Simulation summary

cubic rubidium magnesium fluoride
functional: r2SCAN
static permittivity: 6

Al4SbAs3 (P-43m)
functional: PBE
remark: doubtful
static permittivity: 13

trigonal ZnMg2O3 (P-3m1), uniaxial strain ε = -1.6% along [0001]
functional: PBEsol
static permittivity: 14

orthorhombic hafnium silicate (Cmmm)
functional: LDA
static permittivity: 21
measured: HfSiO4 (I41/amd): static permittivity 9.71 (powder, LCR meter at 1 MHz)

orthorhombic Sn3HfO8 (C222)
functional: r2SCAN
static permittivity: 10

orthorhombic SiPBr (Ima2)
functional: PBE+D3(BJ)
remark: doubtful
static permittivity: 19

trigonal Zn2CaP2 (P-3m1), uniaxial strain ε = -1% along [0001]
functional: PBEsol
remark: doubtful
static permittivity: 19

zinc-blende boron phosphide
functional: LDA
static permittivity: 9
measured: static permittivity 11 (cubic, 298 K)

orthorhombic ordered Ge0.5Si0.5O2 (Cmmm), cell parameters taken from SnSiO4
functional: PBEsol
remark: doubtful
static permittivity: 25

wurtzite tin carbide
functional: r2SCAN
remark: doubtful
static permittivity: 13

CsCl (P63/mmc)
functional: PBEsol
static permittivity: 4
measured: CsCl (phase not stated): static permittivity 7.2 (single crystal, low frequency)

hexagonal ordered Na0.5Li0.5S (P63/mmc)
functional: LDA
remark: doubtful
static permittivity: 8

rhombohedral ordered Ga0.2Al0.8N (R3m)
functional: PBEsol
static permittivity: 9

4H-ZnS (P63mc), -0.75% biaxial strain in the (0001) plane
functional: PBEsol
static permittivity: 9
measured: unstrained ZnS (phase not stated): static permittivity 8.3 (bulk value)

monoclinic CdCaBr4 (P2/m), uniaxial strain ε = +3% along [001]
functional: PBE+D3(BJ)
static permittivity: 7

antiperovskite Na3OCl, -1% equibiaxial strain in (001)
functional: LDA
static permittivity: 14